Calculated properties

crystal & space group & case & method & remark & result & measured \\
\hline
CrAl$_3$ & - & film with its surfaces parallel to the (0001) planes, ~9 Å thick, outermost Al replaced by In & HSE12s & - & net moment 0.89 μB/atom & - \\
cubic IrCo$_2$Ga & F-43m, No. 216 & - & DFT-HSE06 & - & density of states within about 0.4 eV of the Fermi level 0.362 states/eV per atom; spin polarisation near the Fermi level -38.36 %; largest spin moment on one atom 2.051 μB & - \\
AlB5P4As2 & P3m1 & neutral As vacancy (3-fold site), 36-atom cell, from the pure elements & DFT-PBEsol & - & defect formation energy 2.10 eV & - \\
trigonal Zr$_3$S$_2$Te$_4$ & P3m1, No. 156 & Bi substitutional on Zr (site 2 of 3), sublattice concentration 1/12 & DFT (LDA) & - & density of states within about 0.4 eV of the Fermi level 0.305 states/eV per atom & - \\
tetragonal MoCo$_2$Al & P4/mmm, No. 123 & - & MS1 & - & density of states within about 0.2 eV of the Fermi level 0.320 states/eV per atom; mean Fermi velocity 5.681 10⁵ m/s & - \\
tetragonal Tl$_{11}$HgNb$_4$S$_{16}$ & I-4m2, No. 119 & - & DFT (LDA) & doubtful: the moment doesn't fit the electron count, so bands are partly filled on this k-mesh & largest spin moment on one atom 0.173 μB & - \\
monoclinic Nb$_2$W$_6$Mo$_3$ & C2/m, No. 12 & (110) surface, t$_{film}$ = 8.8 Å & DFT-HSE06 & - & work function 4.38 eV & - \\
tetragonal Rh$_8$Ni & I4/mmm, No. 139 & (001) surface, t$_{film}$ = 3.8 Å & DFT-HSE06 & - & density of states within about 0.2 eV of the Fermi level 1.251 states/eV per atom & - \\
Ta3NbW5 & Imm2 & - & DFT-r2SCAN & - & energy of formation -0.06 eV/atom & - \\
Cs4CdZnPb2 & C2/m & Hg substituting for Zn, 1 in 4 & DFT-PBEsol & - & substitution energy -0.50 eV & - \\
tetragonal BaLa$_2$Zn$_3$ & P4/mmm, No. 123 & (110) surface, t$_{film}$ = 10.7 Å & AM05 & - & work function 1.57 eV & - \\
tetragonal Cu$_2$CdGeTe$_4$ & I-42m, No. 121 & - & HSE12s & doubtful & computed widest gap near the Fermi level 0.741 eV & - \\
monoclinic Hf$_2$RuAu$_6$ & C2/m, No. 12 & (001) surface, t$_{film}$ = 18.5 Å & DFT-HSE06 & - & density of states within about 0.2 eV of the Fermi level 0.245 states/eV per atom & - \\
tetragonal Y$_4$Ag & I4/m, No. 87 & Au substitutional on Ag, sublattice concentration 1/5 & rev-vdW-DF2 & - & density of states within about 0.4 eV of the Fermi level 1.335 states/eV per atom & - \\
orthorhombic zinc(II) selenide (ZnSe) & Pmmn, No. 59 & (010) surface, t$_{film}$ = 12.3 Å & DFT-PBEsol & - & surface energy 0.23 J/m2 & ZnSe (F-43m): surface energy 0.6 J/m² ((110) face, fracture energy, fracture experiments) \\
tetragonal Hf$_2$RuZn & P4/mmm, No. 123 & (110) surface, t$_{film}$ = 13.6 Å & HSEsol & doubtful: it includes the strain energy of another functional's geometry & surface energy 2.13 J/m2 & - \\
Sr2ScO3F & P4/nmm & neutral Sr vacancy (5-fold site), 28-atom cell & r2SCAN+D3(BJ)-ATM & - & computed widest gap near the Fermi level 4.087 eV; computed gap between filled and empty levels 0.000 eV & undoped Sr2ScO3F (K2MgF4-type layered perovskite, I4/mmm): band gap 5.38 eV (powder, diffuse reflectance spectroscopy) \\
TaVPd6 & P4/mmm & Mo substituting for V, 1 in 4 & DFT-PBEsol & doubtful: the average over energy may be far from the value at the Fermi level itself, and can even change the other way & spin polarisation near the Fermi level 72.31 % & - \\
monoclinic GeSi$_2$ & P2/m, No. 10 & Sn substitutional on Si (next to 2 Ge and 2 Si), sublattice concentration 1/16 & DD-RSH-CAM & - & computed widest gap near the Fermi level 0.828 eV; computed gap between filled and empty levels 0.828 eV & - \\
triclinic La$_8$Ru$_3$Pt$_2$ & P-1, No. 2 & neutral Pt on the La site (next to 2 Pt and 2 Ru), calculated in a cell of 26 atoms & DFT-PBEsol & - & density of states within about 0.4 eV of the Fermi level 0.738 states/eV per atom & - \\
tetragonal Mg$_4$RhCu & I422, No. 97 & (100) surface, t$_{film}$ = 12.6 Å & rMS-RPBEl & - & work function 3.33 eV & - \\
orthorhombic nickel germanide & - & (001) surface, t$_{film}$ = 8.6 Å & DFT-r2SCAN & - & density of states within about 0.2 eV of the Fermi level 0.445 states/eV per atom & - \\
triclinic CuZn$_3$InS$_5$ & P1, No. 1 & Cl substitutional on S (site 2 of 10), with 5% chlorine & DFT-PBEsol & doubtful: the moment doesn't fit the electron count, so bands are partly filled on this k-mesh & net spin moment of the cell 0.750 μB; largest spin moment on one atom 0.168 μB & - \\
WMo3C2 & P2 & neutral C vacancy (site 4 of 4), 24-atom cell, from the pure elements & DFT (LDA) & doubtful: it includes the strain energy of another functional's geometry & defect formation energy 1.40 eV & - \\
monoclinic ordered In$_{0.5}$Ga$_{0.5}$AlO$_3$ & C2/c, No. 15 & - & MACE-MPA-0+D3(BJ) (machine-learned potential) & - & shear modulus (Hill average) 60.23 GPa; Young's modulus (Hill average) 153.3 GPa; Poisson's ratio (Hill average) 0.273; longitudinal speed of sound in a polycrystal 6.392 km/s; transverse speed of sound in a polycrystal 3.575 km/s; elastic Debye temperature 520.6 K & - \\
monoclinic LaCoAs$_2$ & C2/m, No. 12 & Fe substitutional on Co, sublattice concentration 1/8 & DFT-HSE06 & doubtful: the cell isn't fully relaxed & density of states within about 0.4 eV of the Fermi level 0.125 states/eV per atom; spin polarisation near the Fermi level -12.24 %; net spin moment of the cell 18.59 μB; largest spin moment on one atom 3.377 μB & - \\
monoclinic Pt$_2$Pd$_2$Ni$_5$ & C2/m, No. 12 & (100) surface, t$_{film}$ = 10.4 Å & DFT (LDA) & - & density of states within about 0.2 eV of the Fermi level 1.849 states/eV per atom; spin polarisation near the Fermi level -59.91 %; largest spin moment on one atom 0.780 μB & - \\
trigonal zirconium molybdate (ZrMo$_2$O$_8$) & P-3m1, No. 164 & As substitutional on Mo, with 25% arsenic & HSE06+D3(BJ) & - & computed widest gap near the Fermi level 2.893 eV; computed gap between filled and empty levels 1.344 eV; net spin moment of the cell 1 μB; largest spin moment on one atom 0.689 μB & - \\
monoclinic Sc$_3$Au$_2$Al$_2$Zn$_2$ & Cm, No. 8 & - & optB86b-vdW & - & density of states within about 0.4 eV of the Fermi level 0.632 states/eV per atom & - \\
tetragonal Mn$_2$CoZn & P4mm, No. 99 & (110) surface, t$_{film}$ = 8.0 Å & DFT-r2SCAN & doubtful & work function 4.80 eV & - \\
rhombohedral Ta$_3$Mo$_4$ & R-3m, No. 166 & - & vdW-DF-cx & - & density of states within about 0.2 eV of the Fermi level 0.482 states/eV per atom & - \\
CrRu2Zn & P4/mmm & - & DFT-HSE06 & - & density of states within about 0.4 eV of the Fermi level 0.421 states/eV per atom & - \\